PBEsol gives Mg6ZnS7 (magnesium zinc sulfide) (space group R-3m) a hole mass (harmonic mean over directions) of 0.861 m_e.
SevenNet-l3i5 (machine-learned potential) gives Ba2TiMnO6 (barium titanium manganese oxide) (space group P4/mmm) (remark: not the ground state) a volume of 13 Å³/atom.
EAM (force field) gives the Co-Ni-Cu compound CoNiCu2 (space group P3m1) (ε_biax = -1.6% in the (0001) plane) a volume of 11 Å³/atom.
MACE-MPA-0 (machine-learned potential) gives GeSiCSn (space group P3m1) (-3% biaxial strain in the (0001) plane, other dimensions held) an energy relative to the unstrained cell of 26.90 meV/atom and a mean in-plane stress, positive in tension of -8.298 GPa.
PET-OMat-S (machine-learned potential) predicts that In2GaSb3 (indium gallium antimonide) (space group Imm2) (remark: without LO-TO splitting) has a top optical phonon of 191 cm-1.
PBE+D3(BJ) predicts that ordered W0.25Mo0.75S2 (space group P-6m2) (-0.75% [11-20] uniaxial strain) has a volume of 17 Å³/atom.
optB88-vdW gives Bi6TeSe5 (space group P3m1) a volume of 32 Å³/atom.
PBEsol predicts that Sn2GeSiO8 (space group I-4) has an energy of formation of -1.8 eV/atom.
r2SCAN gives ordered GeS0.5Se0.5 (space group R-3m) (under 2 GPa pressure) a volume of 20 Å³/atom.
r2SCAN gives δ-tungsten mononitride (ε_biax = -1.6% in the (0001) plane) a density of states within about 0.2 eV of the Fermi level of 0.486 states/eV per atom and a mean Fermi velocity of 7.489 10⁵ m/s.
PBEsol predicts that ThCr2Si2-type Ba-122 (ε_biax = +1% in the (001) plane) has a lattice constant a of 3.948 Å, a lattice constant c of 12.17 Å, a density of 6.983 g/cm³, a mean distance to the nearest neighbour of 2.509 Å, a shortest distance from As to its first shell of neighbours of 2.296 Å and a longest distance from As to its first shell of neighbours of 2.296 Å. Measurements on unstrained BaFe2As2 (I4/mmm) find a = 3.961, c = 13.02 Å (293 K, diffraction).
r2SCAN gives the Al-Ir compound AlIr (space group R-3m) a density of states within about 0.2 eV of the Fermi level of 0.484 states/eV per atom and a mean Fermi velocity of 7.446 10⁵ m/s.
PBEsol predicts that Hg2Ge (space group I41/amd) has a volume of 23 Å³/atom.
PBE predicts that hcp lutetium has a volume of 29 Å³/atom. Measurements on Lu (P63/mmc) find a volume of 29.50 Å³/atom (diffraction).
PBE+U gives CaNi2SnO6 (space group Amm2) a lattice constant a of 3.843 Å, a lattice constant b of 7.716 Å and a lattice constant c of 7.465 Å.
r2SCAN predicts that the Ti-Mo compound TiMo (space group Cmmm) (+3% [001] uniaxial strain) has a volume of 16 Å³/atom.